Calculated properties

* B2 VRu (Pm-3m), +1% biaxial strain in the (110) plane: r2SCAN+D3(BJ)-ATM V/N 13 A^3/atom; vs measured: unstrained VRu (Pm-3m): volume 13.50 Å³/atom (diffraction)
* BeZnSnPbSb4 (I-4): r²SCAN V/N 30 A^3/atom
* HgBaKSb (F-43m): PET-MAD-S 1.6+D3(BJ) (machine-learned potential) V/N 35 A^3/atom
* Zn2Au2MgSr (P-3m1): HSE06 V/N 22 A^3/atom
* Sn4CoMnCr6 (I4mm): PET-OMat-S (machine-learned potential) V/N 15 A^3/atom
* ZnCd2SeSTe (Imm2): PET-OMAD-S+D3(BJ) (machine-learned potential) V/N 26 A^3/atom
* K4Ca2Cd2BiSb3 (Fmm2): r²SCAN V/N 35 A^3/atom
* PtTiS3Se (P3m1): optB88-vdW V/N 20 A^3/atom
* Cd3HgTe4 (R3m), +2.25% uniaxial strain along [1-100]: HSE06 V/N 36 A^3/atom
* PtTa3Hf2 (R-3m): r²SCAN V/N 19 A^3/atom
* AuScLa2 (P4mm): vdW-DF V/N 30 A^3/atom
* UNa3O4 (I4/mmm): HSE06 V/N 13 A^3/atom